Computed values

* Bi3InPd4Au8 [#139]: DFT-PBEsol theoretical Eg 0.00 eV
* ordered In1.5Ga0.5O3 [#146]: DFT (LDA) theoretical Eg 1.24 eV
* WNbSe4 [#31]: PBE+D3(BJ) volume 20.5 Å³/atom
* RuMoN2(11-20) surface [#194], 4.3 Å film: DFT-PBE work function Φ 4.33 eV
* ZnMgHg2Cd6Te10 [#6]: PET-MAD-S 1.6 (machine-learned potential) volume 34.4 Å³/atom
* VTiGe4(110) surface [#22], 6.4 Å film: DFT-PBEsol surface energy γ 1.46 J/m2
* B1 PbSe(001) surface, 12.2 Å film: DFT (LDA) (remark: doubtful: it includes the strain energy of another functional's geometry) surface energy γ 0.30 J/m2
* delta-TiN(110) surface, 4.5 Å film: MEAM (force field) surface energy γ 2.64 J/m2
* C15 Mo2Zr, zirconium-site hafnium (HfZr), 1 in 8: revTPSS (remark: doubtful: it includes the strain energy of another functional's geometry) ΔE_sub -0.09 eV
* ordered PtGe0.5Si0.5(010) surface [#26], 6.0 Å film: DFT-PBEsol average nearest-neighbor distance 2.374 angstrom, distance between the top and bottom atomic planes of the slab 4.437 angstrom, shortest interatomic distance d_min 2.323 angstrom
* SnSeS, thin (110)-oriented layer, about 8 Å thick ({100} on the underlying cubic axes): HSE06@PBE theoretical smallest valence-to-conduction band gap at the same k-point 1.491 eV
* Al2CuAgO4(11-20) surface [#187], 4.4 Å film: DFT-PBE electron affinity 3.63 eV
* ZnBa2O3 [#15]: DFT (LDA) (remark: doubtful: it includes the strain energy of another functional's geometry) E_f -2.68 eV atom⁻¹
* GeSi2N4 [#6]: DFT-PBE volume 11.3 Å³/atom
* ZrCu2P2(0001) surface [#164], 6.1 Å film: vdW-DF-C09 theoretical Eg 0.00 eV
* Ti4HfTa3Si8 [#25]: DFT-r2SCAN density of electronic states g(E) within roughly 0.4 eV on either side of the Fermi level 0.549 states/eV per atom
* GeSi2O6 [#21]: DFT-r2SCAN effective mass of electrons 0.53 m0
* bunsenite (NiO), nickel-site copper (CuNi), 25% Cu: DFT-PBE (remark: not the ground state) spin polarization P close to the Fermi level -11.31 %
* SnGe4CSi14 [P1]: DFT-PBEsol (remark: doubtful: it includes the strain energy of another functional's geometry) E_f 0.10 eV atom⁻¹
* Cd2PCl(11-20) surface [#160], 8.6 Å film: DFT-PBEsol surface energy γ 0.22 J/m2
* Al2ZnO4 [#63]: SevenNet-0 (machine-learned potential) volume 9.0 Å³/atom [expt.: Al2ZnO4 (Fd-3m): volume 9.44 Å³/atom (diffraction)]
* Cu, thin (111)-oriented layer, about 8 Å thick, with Al for the outermost Cu: DFT-r2SCAN theoretical Eg 0.00 eV
* ordered Hg0.5Zn0.5Te(11-20) surface [#160], 8.9 Å film: DFT-PBE IP 5.01 eV
* ThRu2Ge2 [I4/mmm], (100) surface, 8.5 Å film: DFT-r2SCAN surface energy γ 1.95 J/m2